Simulation summary

r2SCAN+rVV10 predicts that molybdenum tribromide (Pmmn) has a volume per atom of 28.7 Å³ per atom. As measured, it has a volume of 28.70 Å³/atom (298 K, diffraction).

r²SCAN gives UCoSi (Pnma) a theoretical density of 10.88 g/cm^3, a decomposition energy (negative if stable) of 52 meV/atom, a crystal binding energy relative to isolated atoms of 5.42 eV/atom and a total DOS at the Fermi energy of 0.90 per eV per atom.

HSE06 gives Li₂US₃ (C2/m) a calculated band gap of 2.25 eV.

r²SCAN predicts that Cd₂InGe₂N₅ (C222₁) has a magnetic moment per atom of 0.00 μ_B/atom.